Crystal & Space group & System & Functional & Result & lab value \\
\hline
AlInO3 & P63/mmc & - & PBE & D_calc 5.601 g/cm^3; mean NN distance 1.961 angstrom; unit cell dimension a 3.287 angstrom; cell length c 12.03 angstrom; average distance from the O site to its first coordination shell 2.061 angstrom & - \\
Al2InN4Sc & P3m1 & - & PBE & D_calc 4.328 g/cm^3; mean NN distance 1.961 angstrom; unit cell dimension a 3.333 angstrom; cell length c 10.76 angstrom; mean bond length between the Sc site and its 4 nearest neighbours 2.071 angstrom & - \\
Ge4S2SeTe & C2/m & - & r2SCAN & D_calc 5.309 g/cm^3; mean NN distance 2.724 angstrom; unit cell dimension a 13.13 angstrom; lattice parameter b 3.964 angstrom; cell length c 6.840 angstrom; β (conventional cell) 99.65 deg & - \\
SeTeZr & P-6m2 & - & PBE+D3(BJ) & D_calc 6.180 g/cm^3; mean NN distance 2.806 angstrom; unit cell dimension a 3.747 angstrom; cell length c 13.16 angstrom; mean bond length between the Zr site and its 6 nearest neighbours 2.806 angstrom & - \\
GaN4Sc3 & Pmm2 & - & PBE & D_calc 4.141 g/cm^3; mean NN distance 2.081 angstrom; unit cell dimension a 3.627 angstrom; lattice parameter b 4.521 angstrom; cell length c 6.373 angstrom; average distance from the Sc site to its first coordination shell 2.149 angstrom & - \\
AgCl & P63/mmc & - & r2SCAN & D_calc 4.703 g/cm^3; mean NN distance 2.612 angstrom; unit cell dimension a 4.523 angstrom; cell length c 5.711 angstrom; shortest interatomic distance involving Ag 2.612 angstrom & AgCl (face centered cubic, Fm-3m): density = 5.56 g/cm³ \\
CGe5Sn2 & R3m & - & r2SCAN & D_calc 5.642 g/cm^3; mean NN distance 2.352 angstrom; unit cell dimension a 3.979 angstrom; cell length c 39.45 angstrom; mean bond length between the C site and its 4 nearest neighbours 2.288 angstrom & - \\
CdIn2Se2Te2 & Ama2 & - & PBE & D_calc 5.262 g/cm^3; mean NN distance 2.704 angstrom; unit cell dimension a 8.689 angstrom; lattice parameter b 8.991 angstrom; cell length c 12.20 angstrom & - \\
GeN2Sr & P4/nmm & - & PBE & D_calc 5.426 g/cm^3; mean NN distance 2.065 angstrom; unit cell dimension a 3.826 angstrom; cell length c 7.874 angstrom; mean bond length between the Ge site and its 5 nearest neighbours 2.024 angstrom & - \\
CuPt-ordered GaInSb2 & - & - & PBE & D_calc 5.341 g/cm^3; mean NN distance 2.741 angstrom; unit cell dimension a 4.546 angstrom; cell length c 22.30 angstrom; shortest interatomic distance involving Ga 2.692 angstrom & - \\
fluorite TiO2 & Fm-3m & - & PBE & D_calc 4.693 g/cm^3; mean NN distance 2.094 angstrom; unit cell dimension a 4.835 angstrom; mean bond length between the Ti site and its 8 nearest neighbours 2.094 angstrom & TiO2 (tetragonal 4/mmm): density = 4250 kg/m³, or 4.25 g/cm³ (single crystal) \\
Au4In & P-6m2 & - & PBEsol & D_calc 16.62 g/cm^3; mean NN distance 2.874 angstrom; unit cell dimension a 3.007 angstrom; cell length c 23.04 angstrom; mean bond length between the Au site and its 12 nearest neighbours 2.940 angstrom & - \\
SZn & P6222 & - & rev-vdW-DF2 & D_calc 4.516 g/cm^3; unit cell dimension a 3.778 angstrom; cell length c 8.698 angstrom; mean bond length between the Zn site and its 2 nearest neighbours 2.381 angstrom & SZn (phase not stated): density = 4.08 g/cm³ (CVD) \\
BaPb2Sb2 & Cmc21 & - & PBEsol & D_calc 7.596 g/cm^3; mean NN distance 3.094 angstrom; unit cell dimension a 4.811 angstrom; lattice parameter b 17.83 angstrom; cell length c 8.106 angstrom; average distance from the Pb site to its first coordination shell 3.474 angstrom & - \\
Ni2PdPt & Pmm2 & - & PBEsol & D_calc 13.61 g/cm^3; mean NN distance 2.559 angstrom; unit cell dimension a 2.682 angstrom; lattice parameter b 4.292 angstrom; cell length c 4.440 angstrom; mean bond length between the Pd site and its 12 nearest neighbours 2.631 angstrom & - \\
Gd2PbPd2 & P4/mbm & - & PBEsol & D_calc 10.99 g/cm^3; mean NN distance 2.858 angstrom; unit cell dimension a 7.737 angstrom; cell length c 3.707 angstrom; mean bond length between the Gd site and its 6 nearest neighbours 2.951 angstrom & a = 7.783, c = 3.721 Å (diffraction) \\
Au2AgSn & Fm-3m & - & PBEsol & D_calc 13.81 g/cm^3; mean NN distance 2.894 angstrom; unit cell dimension a 6.683 angstrom; mean bond length between the Ag site and its 8 nearest neighbours 2.894 angstrom & - \\
InSbSe3 & C2/m & - & PBE+D3(BJ) & D_calc 6.153 g/cm^3; mean NN distance 2.766 angstrom; unit cell dimension a 18.69 angstrom; lattice parameter b 3.985 angstrom; cell length c 6.917 angstrom; β (conventional cell) 97.06 deg & InSbSe3 (α, orthorhombic): density = 6.16 g/cm³ \\
MoSeTe & C2/m & - & rev-vdW-DF2 & D_calc 7.323 g/cm^3; mean NN distance 2.611 angstrom & - \\
HfO6Si2 & C222 & - & PBEsol & D_calc 3.599 g/cm^3; mean NN distance 1.657 angstrom; unit cell dimension a 5.187 angstrom; lattice parameter b 9.831 angstrom; cell length c 5.984 angstrom; mean bond length between the Hf site and its 4 nearest neighbours 1.928 angstrom & - \\
In2Ga3NAs4 & R3m & - & PBEsol & D_calc 5.634 g/cm^3; mean NN distance 2.341 angstrom; unit cell dimension a 3.966 angstrom; cell length c 48.86 angstrom; mean bond length between the N site and its 4 nearest neighbours 2.250 angstrom & - \\
CdSiAsBr & P3m1 & - & rev-vdW-DF2 & D_calc 4.436 g/cm^3; mean NN distance 2.604 angstrom; unit cell dimension a 4.329 angstrom; cell length c 13.62 angstrom; mean bond length between the Br site and its 3 nearest neighbours 2.729 angstrom & - \\
Hf2KO6Ti & Fm-3m & - & PBE & D_calc 6.462 g/cm^3; mean NN distance 2.225 angstrom; unit cell dimension a 8.218 angstrom; mean bond length between the Ti site and its 12 nearest neighbours 2.905 angstrom & - \\
La3ScO6 & P3m1 & - & LDA & D_calc 6.452 g/cm^3; mean NN distance 2.278 angstrom; unit cell dimension a 3.787 angstrom; cell length c 11.55 angstrom; mean bond length between the Sc site and its 4 nearest neighbours 2.150 angstrom & - \\
wurtzite BeSe & P63mc & - & PBEsol & D_calc 4.314 g/cm^3; mean NN distance 2.221 angstrom; unit cell dimension a 3.619 angstrom; cell length c 5.971 angstrom; shortest interatomic distance involving Be 2.221 angstrom & BeSe (zincblende, F-43m): density = 4.32 g/cm³ (calculated density) \\
MgSnSSe & R3m & - & PBEsol & D_calc 4.755 g/cm^3; mean NN distance 2.741 angstrom; unit cell dimension a 3.955 angstrom; cell length c 19.65 angstrom; mean bond length between the Sn site and its 6 nearest neighbours 2.924 angstrom & - \\
cubic perovskite O3PbTi & - & relaxed from Pm-3m & PBE & D_calc 8.082 g/cm^3; mean NN distance 2.146 angstrom; unit cell dimension a 3.964 angstrom; shortest interatomic distance involving Pb 2.803 angstrom & a = 3.961 Å (cubic perovskite); O3PbTi (P4mm): density = 7.9 g/cm³ (single crystal) \\
Al2CuSn & P4mm & - & PBEsol & D_calc 5.670 g/cm^3; mean NN distance 2.715 angstrom; unit cell dimension a 2.993 angstrom; cell length c 7.724 angstrom; average distance from the Al site to its first coordination shell 2.930 angstrom & - \\
BiCs2I6Na & P4/mmm & ordered P4/mmm structure with 67% unlike-atom pairs & r2SCAN & D_calc 4.384 g/cm^3; mean NN distance 3.322 angstrom & - \\
CrReS4 & P2/m & - & PBEsol & D_calc 6.950 g/cm^3; mean NN distance 2.261 angstrom; unit cell dimension a 4.961 angstrom; lattice parameter b 3.088 angstrom; cell length c 5.716 angstrom; β (conventional cell) 90.19 deg & - \\
AlBi2O6Sc & P4/mmm & - & PBE & D_calc 7.940 g/cm^3; mean NN distance 2.082 angstrom; unit cell dimension a 3.968 angstrom; cell length c 7.783 angstrom; mean bond length between the Bi site and its 12 nearest neighbours 2.788 angstrom & - \\
AlPSr & P4/nmm & - & r2SCAN & D_calc 2.963 g/cm^3; mean NN distance 2.511 angstrom; unit cell dimension a 4.291 angstrom; cell length c 8.863 angstrom; average distance from the Al site to its first coordination shell 2.249 angstrom & - \\